Q: What does PBEsol give for monoclinic Mo3Ta3C5N (P2)?
A: The volume is 11 Å³/atom.

Task: estimate the r2SCAN result for hexagonal Co3La3Sb (P6_3/m) (remark: doubtful).
Answer: volume 25 Å³/atom

Task: estimate the r2SCAN result for rhombohedral Mo2PbK2O8 (R-3m).
Answer: volume 17 Å³/atom

Q: What does r2SCAN give for rhombohedral ordered Cd0.6Hg0.4Se (R3m)?
A: The volume is 29 Å³/atom.

Task: estimate the PBEsol result for orthorhombic SnBa2TeS6 (Pmn2_1).
Answer: volume 25 Å³/atom

Q: What does Stillinger-Weber (force field) give for orthorhombic HgSe (Pmmn)?
A: The volume is 32 Å³/atom.
Measurements on HgSe (F-43m) find a volume of 27.98 Å³/atom (diffraction).

Task: estimate the PET-OMat-S (machine-learned potential) result for Mn4FeRh7Si4 (P-43m).
Answer: volume 13 Å³/atom

Q: What does PBEsol give for monoclinic ZrMnS3 (P2_1/m)?
A: The volume is 18 Å³/atom.

Task: estimate the r²SCAN+rVV10 result for Ge4Se3S (Cm).
Answer: volume 26 Å³/atom

Task: estimate the SevenNet-0 (machine-learned potential) result for tetragonal Sn2Pb2TeS3 (P4/mmm).
Answer: volume 28 Å³/atom

Task: estimate the r2SCAN result for monoclinic Tl3AlNi6Y2 (C2/m).
Answer: volume 17 Å³/atom

Q: What does MACE-MPA-0 (machine-learned potential) give for orthorhombic Cu8La4Ge2SbP5 (Fmm2)?
A: The volume is 18 Å³/atom.

Q: What does vdW-DF3-opt1 give for monoclinic PtTiS3Se (Cm)?
A: The volume is 19 Å³/atom.

Task: estimate the r²SCAN+SOC result for tetragonal AlZn2BaGe (I4mm).
Answer: volume 22 Å³/atom

Q: What does WC give for NaLi2Ba3SbBi2 (Amm2)?
A: The volume is 33 Å³/atom.

Q: What does LDA give for Sb2Te5 (C2/m)?
A: The volume is 32 Å³/atom.

Q: What does PBEsol give for hexagonal Al6RuSi2 (P-62m)?
A: The volume is 16 Å³/atom.

Q: What does PBEsol give for triclinic Nb2TaLiO8 (P-1)?
A: The volume is 11 Å³/atom.

Q: What does PET-OMat-S (machine-learned potential) give for monoclinic RhTi2Si2 (C2/m)?
A: The volume is 15 Å³/atom.

Q: What does PBEsol give for Ru3PtNi2 (Pmma)?
A: The volume is 13 Å³/atom.

Q: What does r²SCAN+rVV10+SOC give for NbPtPd4 (Cmmm)?
A: The volume is 15 Å³/atom.

Task: estimate the SevenNet-l3i5 (machine-learned potential) result for tetragonal Zn4AgSr5 (P4/mmm).
Answer: volume 30 Å³/atom

Task: estimate the PBEsol result for monoclinic Zn4Ag2Sc8MgLi (P2/m).
Answer: volume 19 Å³/atom

Q: What does HSE06 give for orthorhombic Cr3Ti2TaP3 (Amm2)?
A: The volume is 13 Å³/atom.